Simulation summary

Within bond-order (force field), ordered CdSe0.2Te0.8 in I-4, No. 82 (+3% strain applied along the [110] axis) is found to have a volume of 33.0 Å³/atom.

Li2SbVO6 in R-3 was studied in vdW-DF-C09, where its elastic constant C13 equals 116.4 GPa, its elastic constant C33 equals 248.6 GPa, its elastic constant C44 equals 114.2 GPa, its Poisson's ratio (Hill average) equals 0.242, its longitudinal speed of sound in a polycrystal equals 7.722 km/s and its transverse speed of sound in a polycrystal equals 4.503 km/s.

Within r2SCAN meta-GGA, Mg2CaSb2 in P-3m1, No. 164 (same cell size and shape as CaMg2Bi2) is found to have a mean electron effective mass of 0.31 m_e.

ordered Hf0.5Zr0.5O2 in P-4m2, No. 115 (P = 12 GPa) was studied in MS2, where its volume equals 10.5 Å³/atom.

Experiment gives VN (Fm-3m) a formation enthalpy of -217.1 kJ/mol (298.15 K). Within RPBE, rock-salt VN in Fm-3m is found to have a formation energy of -0.83 eV/atom.

Within DFT-LDA, Pb7GeO8 in Cm, No. 8 is found to have a mean electron effective mass of 0.36 m_e.

MoZrS4 in P-6m2, No. 187 was studied in GFN1-xTB (tight binding) (remark: doubtful: it relaxed to a cell whose proportions differ from the given one's by over 8%), where its bulk modulus equals 53 GPa.

BeLaSbO in P4/nmm, No. 129 was studied in MACE-MPA-0 (machine-learned potential), where its lowest optical phonon at the zone centre (negative if imaginary) equals 62.51 cm⁻¹.

Within PET-OMat-S (machine-learned potential), Hf5ZrCN5 in Cm (-1.6% uniaxial strain along [001]) is found to have a volume of 11.8 Å³/atom.

As measured, unstrained MgF2 (P42/mnm) has a band gap of 12.4 eV (reflectance). Within DFT (PBEsol), rutile magnesium fluoride (-3% strain applied along the [100] axis) is found to have a calculated smallest direct gap of 6.964 eV.

A sheet of HAlO2 (+1.2% in-plane uniaxial strain perpendicular to the shortest lattice vector) was studied in DFT (PBE) (remark: doubtful: the differences between the cells may be largely numerical noise or rounding), where its mean electron effective mass equals 0.68 m_e.

Measurements on ZnSe (F-43m) find a bulk modulus of 62.4 GPa. Within DFT (PBEsol), wurtzite zinc(II) selenide (starting prototype: wurtzite) is found to have a bulk modulus of 66 GPa.

Within PET-OMAD-S (machine-learned potential), Mg2CuZnS4 in P4mm (remark: without LO-TO splitting) is found to have a highest zone-center phonon frequency of 316 cm-1.

Within SevenNet-0 (machine-learned potential), Ni3CoGe2Si2 in Pm, No. 6 is found to have a formation energy of -0.41 eV/atom.

VNbSi2 in Pmmm was studied in DFT (PBEsol), where its density of states within about 0.2 eV of the Fermi level equals 0.644 states/eV per atom and its mean Fermi velocity equals 4.922 10⁵ m/s.

Experiment gives TiNBr (Pmmn) a = 3.927, b = 3.349, c = 8.332 Å (on the paper's own axes). Within PBE+D3(BJ), FeOCl-type titanium nitride bromide (under biaxial strain of -1.5% in the (001) plane) is found to have a lattice constant a of 3.297 Å, a lattice constant b of 3.866 Å, a lattice constant c of 8.364 Å, a density of 4.417 g/cm³, a mean distance to the nearest neighbour of 2.179 Å and a shortest distance from Ti to its first shell of neighbours of 1.977 Å.